DFT results

PET-OMat-S (machine-learned potential) run on NaAuBr2 (R-3m), at 0.5 GPa finished: volume = 25.7 Å³ per atom
EAM (force field) run on fct FePt finished: volume = 12.8 Å³ per atom [experimental value: volume 13.80 Å³/atom (diffraction)]
PET-OMAD-S (machine-learned potential) run on C2ScTa (Imma) finished: volume = 11.4 Å³ per atom
PBE+D3 run on O5P2 (Fdd2) finished: volume = 12.5 Å³ per atom [experimental value: volume 12.45 Å³/atom (diffraction)]
PET-MAD-S 1.6 (machine-learned potential) run on Ta2Nb2WC5 (R-3m), -1% biaxial strain in the (0001) plane finished: volume = 10.9 Å³ per atom
SevenNet-0 (machine-learned potential) run on Y2O3 (C2/m), at 2 GPa finished: volume = 13.7 Å³ per atom [experimental value: Y2O3 (Ia-3) at ambient pressure: volume 14.81 Å³/atom (diffraction)]
PBEsol run on CoCu (P63/mmc), +1% (0001) biaxial strain finished: volume = 11.1 Å³ per atom
MACE-MPA-0 (machine-learned potential) run on CdO2Zn (P3m1) finished: volume = 14.6 Å³ per atom
PBE run on C5Ta8 (R-3m), -1.5% [0001] uniaxial strain finished: volume = 13.2 Å³ per atom
PBE run on Ti2InS3 (P-3m1) finished: volume = 19.5 Å³ per atom
PET-MAD-S 1.6 (machine-learned potential) run on GeIrNi3Si3 (Pm), -1.5% (001) biaxial strain finished: volume = 12.8 Å³ per atom
PBE run on BiCa4Zn (P4mm) finished: volume = 32.8 Å³ per atom
PBEsol run on YTaO4 (P-4m2), at 4.5 GPa finished: volume = 11.0 Å³ per atom [experimental value: YTaO4 (P2/c) at ambient pressure: volume 12.21 Å³/atom (diffraction)]
PET-OMAD-S (machine-learned potential) run on Al2GaN3 (Cm), Cm-ordered, unlike-pair fraction 50% finished: volume = 10.8 Å³ per atom
LDA run on β-InSe (P63/mmc) finished: volume = 28.4 Å³ per atom
LDA run on S2W (P63/mmc) finished: volume = 17.2 Å³ per atom [experimental value: volume 17.68 Å³/atom (diffraction)]